Simulation summary

[r2SCAN] Cs3As3P4 [Cm]: net spin moment = 0.00 μB per atom
[PBE] KSbSe2 [P2/c]: formation energy from the elements = -0.71 eV/atom
[r2SCAN] MnPt5As (manganese platinum arsenide) [P4/mmm]: largest site-resolved magnetic moment = 4.20 Bohr magnetons, μ_0M_s = 0.50 T, spin polarization ratio at the Fermi energy (absolute value) = 21 %, E(lowest non-FM order) − E(FM) = 21 meV per magnetic atom; vs measured: saturation moment per atom = 0.5059 μB (tetragonal MgPt5As-type, powder, 1.8 K, field-dependent magnetisation)
[HSE06] TlSr2Ta3O11 (thallium strontium tantalum oxide) [P63/m]: calculated E_g = 4.54 eV
[r2SCAN] LaTmS2 (lanthanum thulium sulfide) [R-3m]: density = 6.85 g/cm³, E_hull (compound itself excluded from the hull) = -8 meV atom⁻¹, DOS(E_F) = 0.42 per eV per atom
[HSE06] CsTaAs2 [I-42d]: calculated E_g^dir = 0.68 eV
[r2SCAN] Pa2C2Te [P-3m1]: formation energy from the elements = -0.79 eV/atom
[HSE06] Li3RbSiO4 [P-1]: calculated E_g = 6.21 eV